SCAN0 run on Cs₂Na₂SeTe (P4mm) finished: calculated lowest direct band-gap energy E_dir = 3.812 eV
PET-OMAD-S+D3(BJ) (machine-learned potential) run on 2H-tungsten diselenide (P6₃/mmc), under +3% shear between [11-20] and [0001] finished: lowest zone-center optical phonon frequency (negative if imaginary) = 26.56 cm⁻¹
rSCAN run on AlGaIr₂ (Fm-3m) finished: volume per atom = 14 Å³/atom
LDA run on antiperovskite OSnSr₃ (remark: without LO-TO splitting) finished: highest phonon wavenumber at q = 0 (without LO–TO splitting) = 266 cm⁻¹
r²SCAN+D3(BJ) run on In₆S₅Te (Cm) finished: volume per atom = 28 Å³/atom
HSE12 run on α-PbO2-type SnO2 (Pbcn), +1.6% biaxial strain in the (001) plane finished: calculated lowest direct band-gap energy E_dir = 3.460 eV [lab value: SnO2 (Pbcn): band gap 3.74 eV (film, optical transmission)]
PBEsol run on Al₂As₃Ga₂P (Amm2) finished: volume per atom = 22 Å³/atom
PET-OMat-S+D3(BJ) (machine-learned potential) run on Hf₂SSe₅Sn (Cm) finished: compression modulus = 34 GPa
r2SCAN run on Cd₂HgS₂Te (P3m1) finished: density = 5.971 g/cc, avg. NN distance rNN = 2.595 Å, length of lattice vector a = 4.321 Å, unit-cell parameter c = 21.23 Å, Cd-site bond length averaged over the 4 nearest neighbours = 2.635 Å
LDA run on CrRh₂ (Immm), same cell size and shape as MoRh₂ finished: magnetic moment per atom = 0.0 Bohr magnetons per atom
LAK run on C₄HfTi₃ (Cmmm) finished: volume per atom = 11 Å³/atom
PBEsol+DMFT run on AuCuF6 (R-3) finished: calculated E_gap = 0.0 eV
MN12-SX run on FHOZn (Pnma) finished: calculated lowest direct band-gap energy E_dir = 4.584 eV
r2SCAN run on MoCoPt2 (Cmcm) finished: magnetic moment per atom = 0.6 Bohr magnetons per atom
r2SCAN run on As₂CNV₄ (P-3m1) finished: volume per atom = 12 Å³/atom
r²SCAN+D3(BJ) run on LuSc3C2Cl4 (Pm) finished: heat of formation = -1.9 eV atom⁻¹